At the DFT (PBEsol) level, ordered Mg0.75Zn0.25O (space group Pm-3m) shows a shear modulus (VRH average) of 111.5 GPa, a VRH Young's modulus of 273.9 GPa, a highest zone-center phonon frequency of the computed cell of 516.7 cm-1, a mixing enthalpy with respect to Fm-3m MgO and Fm-3m ZnO of -6.070 meV atom⁻¹, a Poisson's ratio (Voigt–Reuss–Hill average) of 0.229 and an aggregate compressional wave velocity VP of 8.442 km s⁻¹.
At the PET-MAD-S 1.6 (machine-learned potential) level, VNbCB (space group P3m1) shows a shear modulus (VRH average) of 175.8 GPa, a VRH Young's modulus of 429.0 GPa, a C11 of 469.7 GPa, a C12 of 179.0 GPa, a C13 of 127.3 GPa and a C33 of 492.0 GPa.
According to PET-OMat-S (machine-learned potential), NbRuRhAl (space group P4mm) has a shear modulus (VRH average) of 72.33 GPa, a VRH Young's modulus of 194.2 GPa, a C11 of 276.3 GPa, a C12 of 152.4 GPa, a C13 of 180.8 GPa and a C33 of 271.3 GPa.
In the lab, Pt (Fm-3m) shows a shear modulus of 61 GPa (fcc, commercial purity), a Young's modulus of 168 GPa (isotropic), a C11 of 347 GPa (cubic, single crystal, 298 K), a C12 of 251 GPa (fcc), a C44 of 76.5 GPa (fcc) and a Poisson's ratio of 0.39 (298 K). At the MACE-MPA-0 (machine-learned potential) level, fcc platinum shows a shear modulus (VRH average) of 49.09 GPa, a VRH Young's modulus of 138.2 GPa, a C11 of 292.8 GPa, a C12 of 228.8 GPa, a C44 of 65.46 GPa and a Poisson's ratio (Voigt–Reuss–Hill average) of 0.408.
At the DFT (PBEsol) level, Ga2AlAs3 (space group I-4m2) shows a shear modulus (VRH average) of 41.82 GPa, a VRH Young's modulus of 104.7 GPa, a Poisson's ratio (Voigt–Reuss–Hill average) of 0.251, an estimated Vickers hardness (empirical correlation) of 6.315 GPa and an aggregate compressional wave velocity VP of 5.147 km s⁻¹.
According to PET-OMat-S (machine-learned potential), AuAg2Ga (space group P-6m2) has a shear modulus (VRH average) of 21.68 GPa, a VRH Young's modulus of 60.06 GPa, a C11 of 109.5 GPa, a C12 of 74.18 GPa, a C13 of 72.78 GPa and a C33 of 128.5 GPa.
At the PET-OMat-S (machine-learned potential) level, InCu2Sb (space group P-6m2) shows a shear modulus (VRH average) of 30.30 GPa, a VRH Young's modulus of 80.86 GPa, a C11 of 116.4 GPa, a C12 of 69.75 GPa, a C13 of 61.67 GPa and a C33 of 113.3 GPa.
At the DFT (PBEsol) level, LiC (space group Immm) (-0.8% biaxial strain in the (001) plane) shows a shear modulus (VRH average) of 30.19 GPa, a VRH Young's modulus of 74.47 GPa, a strain-induced change in total energy of 0.675 meV atom⁻¹, a mean biaxial stress (tension positive) of -1.050 GPa and a Poisson's ratio (Voigt–Reuss–Hill average) of 0.233.
According to PET-OMAD-S (machine-learned potential), LiNbO2 (lithium niobite) (space group P6_3/mmc) has a shear modulus (VRH average) of 106.3 GPa, a VRH Young's modulus of 259.1 GPa, a C11 of 426.9 GPa, a C12 of 128.1 GPa, a C13 of 24.13 GPa and a C33 of 254.5 GPa.
According to PET-OMat-S (machine-learned potential), ordered YSc0.5Ga0.5N2 (space group R-3m) has a shear modulus (VRH average) of 62.56 GPa, a VRH Young's modulus of 167.0 GPa, a C11 of 301.3 GPa, a C12 of 125.1 GPa, a C13 of 81.46 GPa and a C33 of 334.6 GPa.
At the DFT (PBEsol) level, ordered PtTe0.25S0.75 (space group I-42m) shows a shear modulus (VRH average) of 25.09 GPa, a VRH Young's modulus of 70.66 GPa, a highest zone-center phonon frequency of the computed cell of 415.3 cm-1 and a Poisson's ratio (Voigt–Reuss–Hill average) of 0.408.
According to DFT (PBEsol), TaNbN2 (space group P-6m2) has a shear modulus (VRH average) of 242.9 GPa, a VRH Young's modulus of 591.9 GPa, a C11 of 638.9 GPa, a C12 of 218.1 GPa, a C13 of 153.4 GPa and a C33 of 833.8 GPa.
Experimentally, AgBr (Fm-3m) has a shear modulus of 8.8 GPa, a Young's modulus of 24.7 GPa, a C11 of 56 GPa (NaCl structure), a C12 of 33.8 GPa (single crystal, 293 K, ultrasonic), a C44 of 7.24 GPa (NaCl type, single crystal, 300 K) and a Poisson's ratio of 0.399. At the DFT (PBEsol) level, rock-salt AgBr (space group Fm-3m) shows a shear modulus (VRH average) of 10.47 GPa, a VRH Young's modulus of 29.46 GPa, a C11 of 78.06 GPa, a C12 of 39.72 GPa, a C44 of 6.82 GPa and a Poisson's ratio (Voigt–Reuss–Hill average) of 0.406.
At the PET-OMAD-S (machine-learned potential) level, ordered Hf0.5Ti0.5C (space group I4_1/amd) shows a shear modulus (VRH average) of 157.9 GPa, a VRH Young's modulus of 392.1 GPa, a C11 of 527.1 GPa, a C12 of 112.1 GPa, a C13 of 115.9 GPa and a C33 of 536.4 GPa.
According to PET-OMAD-S (machine-learned potential), BaCd (space group Pm-3m) has a shear modulus (VRH average) of 13.05 GPa, a VRH Young's modulus of 32.96 GPa, a C11 of 34.77 GPa, a C12 of 17.41 GPa, a C44 of 17.14 GPa and a Poisson's ratio (Voigt–Reuss–Hill average) of 0.263.
According to DFT-LDA, CaAgTeF (space group P4/nmm) has a shear modulus (VRH average) of 29.53 GPa, a VRH Young's modulus of 77.44 GPa, a C11 of 116.2 GPa, a C12 of 46.56 GPa and a C13 of 52.67 GPa.